compound  space group  system  theory  remark  result  lab value
α-cadmium phosphide  P4₂/nmc  -  r2SCAN meta-GGA  -  bulk modulus B 60 GPa  bulk modulus = 64.7 GPa (powder, 295 K, synchrotron X-ray diffraction in a diamond-anvil cell)
rhombohedral HfZrCN  R3m  -  r2SCAN meta-GGA  -  formation energy -1.54 eV/atom  -
δ-gallium(II) selenide  -  neutral missing selenium atom, under selenium-rich conditions  r2SCAN+D4  -  E_form 3.18 eV  -
monoclinic Co(C₅H₃ON₄)(N₃)·H₂O  P2₁/c  scheme: MBD-FI, parts: layers  HSE06+TS (on r2SCAN+rVV10's structures)  -  E_exf (HSE06+TS) 32.3 meV/Å²  -
hexagonal LaNiSb (lanthanum nickel antimonide)  P6₃/mmc  -  vdW-DF-cx  -  mass per unit volume 7.67 g/cm^3; formation energy with respect to competing phases -27 meV atom⁻¹; N(EF) 0.35 per eV per atom  -
WFeB  Pnma  (210) surface  RPBE  -  Ead of H using RPBE -0.68 eV; OH adsorption energy using the revised PBE functional of Hammer, Hansen and Nørskov -0.47 eV; ΔE_H* − ΔE_OH* from RPBE -0.21 eV  -
monoclinic potassium trivanadate  P2₁/m  -  r2SCAN+rVV10  -  formation energy -2.56 eV/atom  -
trigonal Ca₂₄CrRu₅O₃₆ (calcium chromium ruthenium oxide)  P3̄  -  r2SCAN meta-GGA  the magnetic order is undecided  maximum magnetic moment on an individual atom 2.32 Bohr magnetons; net magnetization 0.06 T; absolute DOS spin polarization at EF 96 %; FM stabilisation energy against the most favourable competing order -12 meV per magnetic atom  -
D019 Fe₃Ga(101̄0)  -  -  r2SCAN meta-GGA  -  E_ads(H) from r2SCAN -0.76 eV; E_ads(S) from r2SCAN -1.94 eV; r2SCAN-calculated ΔΔE_ads(H − S) 1.18 eV  -
kesterite AgCuZnSnSe₄  -  -  r2SCAN meta-GGA  -  mass per unit volume 5.65 g/cm^3; formation energy with respect to competing phases 13 meV atom⁻¹; atomization energy per atom 3.14 eV/atom  -
monoclinic CuAlP₂S₆  P2₁/c  -  HSE06 hybrid DFT  -  calculated band gap 3.31 eV  -
γ-C2S  Pnma  -  GW (G₀W₀@r2SCAN)  -  calculated band gap 7.23 eV  -
orthorhombic Hf-V-Ga compound HfVGa  Imma  -  r2SCAN+rVV10  -  bulk modulus B 125 GPa  -
monoclinic WO3  P21/c  (010) surface  r2SCAN+rVV10  -  surface energy σ 1.19 J/m²  -
triclinic La₁₇TiSn₆O₃₆ (lanthanum titanium tin oxide)  P1  -  r2SCAN meta-GGA  the magnetic order is undecided  net spin moment 0.02 μB/atom  -
orthorhombic silicon dioxide  Ibam  boron incorporated on the silicon sublattice  r2SCAN, against HSE06's band edges  -  deepest defect energy level (above the VBM or below the CBM, whichever is closer) 2.86 eV; acceptor ionization energy ΔEA from the valence band edge 2.86 eV; classical energy barrier to non-radiative capture at the defect 1.68 eV; acceptor-related photoluminescence band maximum ħω_max 3.22 eV  -